Computed values

ordered Hf₀.₅Zr₀.₅SSe, sheet, ε_biax = -1% in plane / HSE03 / calculated smallest direct gap: 1.123 eV
ordered Sn₀.₅Si₀.₂₅Ge₀.₂₅O₂ (space group Immm), +1% (001) biaxial strain / PBE0@PBE / calculated smallest direct gap: 3.325 eV
ordered Na₃OBr₀.₅I₀.₅ (space group P4/mmm), +1% (100) biaxial strain / PBE+D4 / calculated smallest direct gap: 1.851 eV
Mg5HgTe6 (space group P3m1) / HSE06@PBE / calculated smallest direct gap: 1.696 eV
Zr₃Si₃N₈ (space group R3), +1.2% (0001) biaxial strain / LDA / calculated smallest direct gap: 2.333 eV
CuSbF₄ (space group R3̄m) / LDA / calculated smallest direct gap: 1.094 eV
Mg2GaAl3O8 (space group C2/m) / HSE06@PBE / calculated smallest direct gap: 5.536 eV
ordered Hf₀.₅Zr₀.₅O₂ (space group P4̄2₁m) / r2SCAN / calculated smallest direct gap: 4.307 eV
ordered Cd₀.₂₅Zn₀.₇₅O (space group P3m1) / PBEsol (remark: doubtful: the gap is so narrow that the bands may be crossed or inverted) / calculated smallest direct gap: 0.116 eV; vs experiment: Cd0.25Zn0.75O (alloy, P63mc): band gap = 2.46 eV (film, near-band-edge luminescence)
AlNbO4 (space group Pbcn) / LDA / calculated smallest direct gap: 2.794 eV
MgCd5Se3Te3 (space group P3m1) / HSEsol / calculated smallest direct gap: 1.161 eV
rhombohedral BaTiO₃, +1.5% (0001) biaxial strain / PBEsol0 / calculated smallest direct gap: 5.011 eV; vs experiment: unstrained BaTiO3 (tetragonal, P4mm): smallest direct gap = 3.13 eV (single crystal, 298 K, from k^2 extrapolation, optical absorption edge)